Simulation summary

ordered LiI$_{0.5}$Br$_{0.5}$ (space group No. 123); r2SCAN; elastic stiffness constant C$_{33}$: 43.02 GPa; elastic stiffness constant C$_{44}$: 16.77 GPa; Poisson's ratio (Hill): 0.232; isotropic aggregate V$_P$: 3.436 km s⁻¹; polycrystalline shear wave velocity: 2.030 km s⁻¹; elastic Debye temperature θ$_D$: 231.2 K
PtS2 (space group P-3m1); optB88-vdW (remark: doubtful: it relaxed to a cell whose proportions differ from the given one's by over 8%); elastic stiffness constant C$_{33}$: 29.16 GPa; elastic stiffness constant C$_{44}$: 24.97 GPa
2H-SnS2 (space group P-3m1); PBE+D3(BJ); elastic stiffness constant C$_{33}$: 30.28 GPa; elastic stiffness constant C$_{44}$: 11.40 GPa; Poisson's ratio (Hill): 0.233; vs experiment: C33 39 GPa (2H (also labelled 1T), trigonal berndtite, single crystal, 295 K, rho*v_L^2 from time-domain Brillouin scattering velocity)
ordered In$_{0.5}$Ga$_{0.5}$S (space group No. 160); PBE+D3; elastic stiffness constant C$_{33}$: 37.58 GPa; elastic stiffness constant C$_{44}$: 12.99 GPa; Poisson's ratio (Hill): 0.236
In2GaAs3 (space group I-4m2), on the lattice of In2GaP3; PBE; elastic stiffness constant C$_{33}$: 114.5 GPa; elastic stiffness constant C$_{44}$: 38.14 GPa; Poisson's ratio (Hill): 0.352; isotropic aggregate V$_P$: 4.628 km s⁻¹; polycrystalline shear wave velocity: 2.214 km s⁻¹; elastic Debye temperature θ$_D$: 255.2 K
CaCu$_5$ (space group No. 191); r2SCAN; elastic stiffness constant C$_{33}$: 197.5 GPa; elastic stiffness constant C$_{44}$: 50.60 GPa; Poisson's ratio (Hill): 0.311; isotropic aggregate V$_P$: 4.939 km s⁻¹; polycrystalline shear wave velocity: 2.588 km s⁻¹; elastic Debye temperature θ$_D$: 351.5 K
Ti$_2$CSe$_2$ (space group No. 139); rVV10; elastic stiffness constant C$_{33}$: 32.19 GPa; elastic stiffness constant C$_{44}$: 13.86 GPa; Poisson's ratio (Hill): 0.246
ZrSn$_3$S$_8$ (space group No. 164), cell parameters taken from ZrSn$_3$Se$_8$; rVV10; elastic stiffness constant C$_{33}$: 5.41 GPa; elastic stiffness constant C$_{44}$: 4.96 GPa; Poisson's ratio (Hill): 0.146